First-principles data

ruthenium | PBEsol | volume 13.3 Å³ per atom [measured: volume 13.57 Å³/atom (diffraction)]
tetragonal rubidium tetrachloromanganate(II) [No. 139] | r2SCAN (remark: not the ground state) | largest spin moment on one atom 4.579 μB | orbital moment of the most magnetic element 0.000 μB [measured: ordered moment 4.4 μB (tetragonal, for Mn, 4.2 K)]
tetragonal AuInGeSe₂S₂ [No. 81], (2+2) SL | r2SCAN (remark: doubtful) | hole mass (harmonic mean over directions) 1.082 m_e
hexagonal Cs₅KSbAs [No. 187], (1+1) SL | PBEsol | energy of formation -0.33 eV per atom
orthorhombic CoPdB₂ [No. 26], (1+1) SL | PBEsol | calculated band gap 0.00 eV
orthorhombic Sc₄Ag₂MgCu [No. 38], (1+1) SL | HSE06 (remark: doubtful: it includes the strain energy of another functional's geometry) | energy of formation -0.20 eV per atom
tetragonal Ba₈PbGeP₂ [No. 123], (1+1) SL | WC | density of states within about 0.4 eV of the Fermi level 0.648 states/eV per atom
TiWCoAg [Pm] | BEEF-vdW | density of states within about 0.4 eV of the Fermi level 0.768 states/eV per atom
orthorhombic NbGeO₄ [No. 65], (1+1) SL | MACE-MPA-0 (machine-learned potential) | elastic Debye temperature 601.2 K
monoclinic U₂BiSbTe₂ [No. 11], (2+2) SL | PBEsol+SOC | net moment 0.70 μB per atom
orthorhombic CaCe₃Se₂S₂ [No. 65], (1+1) SL | r2SCAN | net moment 0.39 μB per atom
tetragonal Ta₅Cu [No. 123] | r2SCAN | density 15.78 g/cm³ | mean distance to the nearest neighbour 2.789 Å | lattice constant a 3.301 Å | lattice constant c 9.349 Å | mean distance from Ta to its 14 nearest neighbours 3.002 Å
tetragonal Co₃Pt [No. 123] | HSE06 | density of states within about 0.4 eV of the Fermi level 0.471 states/eV per atom | spin polarisation near the Fermi level -56.80 % | largest spin moment on one atom 2.224 μB
monoclinic SrMgNiPdSi₂ [No. 10], (1+1) SL | PBEsol | density of states within about 0.4 eV of the Fermi level 0.443 states/eV per atom
tetragonal TaRu [No. 129] | r2SCAN | energy of formation -0.21 eV per atom
monoclinic CrTi₂HfC₂N₂ [No. 8], (4+4) SL | MACE-MPA-0 (machine-learned potential) | volume 10.1 Å³ per atom
trigonal Co₄Al₄GaGe [No. 164], (1+1) SL | PBEsol | energy of formation -0.42 eV per atom
SrRhNiBiSb [P4/nmm], 1 + 1 superlattice | HSE06 | density of states within about 0.4 eV of the Fermi level 0.484 states/eV per atom
hexagonal SrAuAs [No. 194] | PBEsol+D3 | calculated band gap 0.00 eV
LuHBr2 [P63/mmc] | rev-vdW-DF2 | hole mass (harmonic mean over directions) 1.176 m_e
orthorhombic ordered InBr₀.₅Cl₀.₅ [No. 47], (3+3) SL | HISS | volume 35.0 Å³ per atom
tetragonal Os₂MnCoSn₈ [No. 90], (2+2) SL | PBEsol | density 10.54 g/cm³ | mean distance to the nearest neighbour 2.734 Å | lattice constant a 6.471 Å | lattice constant c 10.87 Å | mean distance from Co to its 10 nearest neighbours 2.757 Å | mean distance from Mn to its 10 nearest neighbours 2.784 Å
tetragonal FeCo₂Ir₂ZnGa₂ [No. 99], (1+1) SL | PBEsol | bulk modulus 226 GPa
B4SbAsP2 [Pm], 2 + 2 superlattice | PBEsol | energy of formation -0.06 eV per atom
cubic HfFeIrGa [No. 216] | r2SCAN | energy of formation -0.58 eV per atom
monoclinic HfZrI₄Cl₂ [No. 5], (1+1) SL | vdW-DF (remark: doubtful) | density of states within about 0.4 eV of the Fermi level 0.531 states/eV per atom
monoclinic ordered YSi₁.₅Ge₁.₅ [No. 12], (2+2) SL | HSE06 | energy of formation -0.42 eV per atom
orthorhombic ordered TaSi₀.₅Ge₁.₅ [No. 38] | SCAN (remark: doubtful: it includes the strain energy of another functional's geometry) | energy of formation -0.24 eV per atom
CsKBa2Sb2 [P-3m1], 1 + 1 superlattice | HSE06 | bulk modulus 22 GPa
rhombohedral Sc₄CoZnGa₂ [No. 166] | PBEsol | volume 17.2 Å³ per atom
monoclinic Ni₄In₃Sn₃ [No. 10], (1+1) SL | HSE06 | energy of formation -0.20 eV per atom
Ca2Ni3CuGe2 [P3m1] | r2SCAN | density of states within about 0.4 eV of the Fermi level 0.487 states/eV per atom